Calculated properties

Task: estimate the LDA result for Hf4ZrTiSn2 (I4/mmm) (remark: doubtful: it includes the strain energy of another functional's geometry).
Answer: mixing energy relative to Zr5TiSn2 and Hf5TiSn2 in the I4/mmm structure 5.105 meV per atom

Task: estimate the HSE06 result for CaAl2O4 (P21/m) (-1.6% biaxial strain in the (001) plane).
Answer: theoretical bandgap energy 6.7 eV

Q: What does PBEsol give for LiMgPdSn-type CoFeSiV?
A: The a-axis length is 5.586 angstrom, the density ρ is 7.385 g/cc and the nearest-neighbor distance averaged over all atoms is 2.419 angstrom.

Q: What does PET-MAD-S 1.6 (machine-learned potential) give for NaBaTeF (P4/nmm)?
A: The bulk elastic modulus is 32 GPa.

Q: What does PBEsol give for Tl2SnTe (thallium tin telluride) (I-42d)?
A: The stiffness matrix element C44 is 15.09 GPa, the isotropic Poisson ratio (VRH) is 0.338, the v_L (polycrystal) is 2.477 km/s, the transverse wave speed c_T in a polycrystalline solid is 1.225 km/s and the Debye temperature from elastic constants is 121.4 K.

Q: What does TPSS give for Ba2SnNbO6 (barium tin niobium oxide) (Fm-3m) (at the lattice parameters of Ba2SnBiO6)?
A: The electronic density of states near the Fermi level (within about 0.2 eV) is 0.185 states/eV per atom.

Task: estimate the MACE-MPA-0 (machine-learned potential) result for MgGa2O4 (magnesium gallium oxide) (Cmcm).
Answer: ΔE_f -2.2 eV/atom

Q: What does optPBE-vdW give for ordered TiSi0.5Ge1.5 (P3m1)?
A: The ΔE_f is 0.3 eV/atom.

Q: What does PBEsol give for CdSn (Pm-3m) (remark: without LO-TO splitting)?
A: The highest optical phonon frequency at Γ is 86 cm⁻¹.

Q: What does optB88-vdW give for Zr4V2C3 (zirconium vanadium carbide) (P31m)?
A: The theoretical bandgap energy is 0.0 eV.

Task: estimate the GW (G₀W₀@HSE06) result for KLi2F3 (potassium lithium fluoride) (Immm) (+1.6% biaxial strain parallel to (010), zero out-of-plane strain).
Answer: theoretical minimum vertical band gap 11.65 eV

Task: estimate the PBEsol result for In2SnI4 (indium tin iodide) (C2/m) (external pressure of 1.5 GPa) (remark: doubtful: the gap is so narrow that the bands may be crossed or inverted).
Answer: theoretical bandgap energy 0.1 eV

Q: What does r2SCAN-L give for Ni7Ag (Fm-3m) (remark: doubtful)?
A: The electronic density of states near the Fermi level (within about 0.2 eV) is 1.332 states/eV per atom.

Q: What does PBEsol on HSE06 bands + SOC give for Sc3InN4 (Pmmm) (-2.4% biaxial strain in the (010) plane)?
A: The isotropically averaged electron mobility μ_e at 300 K is 378.1 cm² V⁻¹ s⁻¹, the average electron mobility μ_e parallel to the strain plane at 300 K is 493.6 cm² V⁻¹ s⁻¹, the electron mobility μ_e normal to the strain plane at 300 K is 147.1 cm² V⁻¹ s⁻¹, the hole mobility μ_h at 300 K (averaged over directions) is 143.9 cm² V⁻¹ s⁻¹ and the mean μ_p within the strained plane at T = 300 K is 179.1 cm² V⁻¹ s⁻¹.

Q: What does MEAM (force field) give for L12 FePd3 (Pm-3m) (+4.5% isotropic strain within the (110) plane) (remark: without LO-TO splitting)?
A: The highest optical phonon frequency at Γ is 210 cm⁻¹.

Q: What does SevenNet-0 (machine-learned potential) give for AlCuSSe (Cm)?
A: The ΔE_f is -0.6 eV/atom.

Q: What does MACE-MPA-0 (machine-learned potential) give for HfCo2ZnGe2 (hafnium cobalt zinc germanide) (P-3m1)?
A: The V/N is 14 Å3/atom.

Task: estimate the HSE06 result for the Ca-Hg-Pb compound Ca2HgPb (Fm-3m) (at the lattice parameters of Ca2HgGe).
Answer: lowest optical-branch frequency at the BZ center (negative for an imaginary mode) 64.26 cm⁻¹

Task: estimate the DSH result for CsF5RbSb (Amm2) (+1.6% biaxial strain parallel to (100), zero out-of-plane strain).
Answer: theoretical bandgap energy 8.6 eV

Q: What does HSE06 give for BaNb2O6 (barium niobium oxide) (C2/m)?
A: The theoretical minimum vertical band gap is 5.214 eV.
When BaNb2O6 (C2221) is measured, the band gap is 3.77 eV (powder, diffuse reflectance).

Task: estimate the AM05 result for the Mg-Ir-Mn-Cu compound Mg8Ir2MnCu (P422) (remark: not the ground state; doubtful: it includes the strain energy of another functional's geometry).
Answer: ΔE_f -0.1 eV/atom

Q: What does HSE12s give for AgCoP (silver cobalt phosphide) (F-43m) (at the lattice parameters of RhCoP)?
A: The magnetization M is 0.6 μB/atom.

Q: What does r2SCAN+rVV10 give for BrCl5Fr2Mn2 (Amm2) (uniaxially strained by +0.8% along [100]) (remark: not the ground state)?
A: The theoretical bandgap energy is 2.4 eV.

Task: estimate the r2SCAN+D3(BJ)-ATM result for CdMg4S2Se3 (R3m) (remark: doubtful: it includes the strain energy of another functional's geometry).
Answer: ΔE_f -1.4 eV/atom

Q: What does HISS+SOC give for VWIr2 (Cmmm)?
A: The electronic density of states near the Fermi level (within about 0.2 eV) is 0.504 states/eV per atom and the average Fermi velocity is 6.054 10⁵ m/s.

Task: estimate the SevenNet-l3i5 (machine-learned potential) result for CaPdAlSi2 (I-4m2) (+2.4% biaxial strain in the (100) plane).
Answer: V/N 18 Å3/atom

Task: estimate the r2SCAN+SOC result for the Rh-Cu compound RhCu5 (Cmmm) (strained +5.4% in shear between [100] and [001]).
Answer: electronic density of states near the Fermi level (within about 0.2 eV) 0.438 states/eV per atom, elastic strain energy 9.554 meV per atom and σ_shear 4.589 GPa

Q: What does EV93 give for BeZn3S2TeSe (Amm2)?
A: The average electron effective mass is 0.23 m0.

Q: What does PBEsol give for CuInMgS4Zn (I-4) (strained +4.5% in shear between [001] and [110]) (remark: doubtful)?
A: The average high-frequency dielectric constant is 7.049 and the n_∞ (orientational average) is 2.655.

Q: What does mBEEF give for La2RuSe (P4/mmm)?
A: The V/N is 27 Å3/atom.

Task: estimate the r²SCAN result for As2Ga5In3N6 (P3m1).
Answer: lowest optical-branch frequency at the BZ center (negative for an imaginary mode) 16.34 cm⁻¹

Task: estimate the mBEEF result for MgTiF6 (magnesium titanium fluoride) (Fm-3m).
Answer: ΔE_f -3.7 eV/atom